* GaCoMnTa (space group F-43m, #216): DFT-r2SCAN computed least direct gap 0.30 eV, computed band gap with spin-orbit coupling 0.14 eV
* Mn8O21 (space group P-1): DFT-HSE06 computed least direct gap 1.53 eV
* Cs2SrPaSe4 (space group P2/m): r2SCAN+rVV10 computed least direct gap 0.83 eV, computed band gap with spin-orbit coupling 0.67 eV
* ErTb2Tl3Se6 (space group C2/m, #12): r2SCAN+rVV10 (remark: 4f levels left out) computed least direct gap 1.92 eV, computed band gap with spin-orbit coupling 1.34 eV, computed least direct gap with spin-orbit coupling 1.69 eV
* Rb2W3O12Te (space group P31c, #159): DFT-HSE06 computed least direct gap 4.12 eV, computed band gap with spin-orbit coupling 3.90 eV, computed least direct gap with spin-orbit coupling 3.90 eV
* Fe4BaO7 (space group P6_3/m, #176): DFT-HSE06 computed least direct gap 3.40 eV
* iron tetraphosphide (space group C2/c, #15): DFT-HSE06 computed least direct gap 1.61 eV, computed band gap with spin-orbit coupling 1.59 eV [observed: FeP4 (monoclinic, P21/c): band gap = 0.32 eV (300 K, thermal gap, twice the resistivity activation energy, resistivity vs temperature)]
* C7H24NNaO5S2 (space group P-1, #2): DFT-HSE06 computed least direct gap 3.81 eV, computed band gap with spin-orbit coupling 3.81 eV
* TlPbBiS3 (space group P21/m): DFT-HSE06 computed least direct gap 1.00 eV, computed band gap with spin-orbit coupling 0.49 eV, computed least direct gap with spin-orbit coupling 0.49 eV
* C4H12O3P2 (space group C2/c, #15): DFT-HSE06 computed least direct gap 7.32 eV, computed band gap with spin-orbit coupling 7.32 eV
* C10H13N3O (space group P-1, #2): DFT-HSE06 computed least direct gap 4.52 eV, computed band gap with spin-orbit coupling 4.44 eV
* silver(I) sulfide (space group P4/nmm, #129): DFT-HSE06 computed least direct gap 2.02 eV, computed band gap with spin-orbit coupling 0.78 eV [observed: Ag2S (monoclinic phase I (distorted anti-PbCl2 type), P21/c): band gap = 0.9 eV (synchrotron IR transmission); Ag2S (monoclinic, P21/c): band gap = 1.0 eV]
* Sr4Co3C5 (space group P-1): DFT-r2SCAN computed least direct gap 0.39 eV
* MoMg3H6 (space group R-3, #148): DFT-HSE06 computed least direct gap 1.92 eV, computed band gap with spin-orbit coupling 1.77 eV
* PtTl2Br2Cl2 (space group Pmm2, #25): DFT-HSE06 computed least direct gap 2.88 eV, computed band gap with spin-orbit coupling 2.12 eV, computed least direct gap with spin-orbit coupling 2.70 eV
* germanium(II) oxide (space group Pbcm, #57): GW (G0W0 from r2SCAN) computed least direct gap 4.09 eV, quasiparticle weight at valence top 0.77, quasiparticle weight at conduction bottom 0.81, computed band gap with spin-orbit coupling 3.58 eV, computed least direct gap with spin-orbit coupling 4.08 eV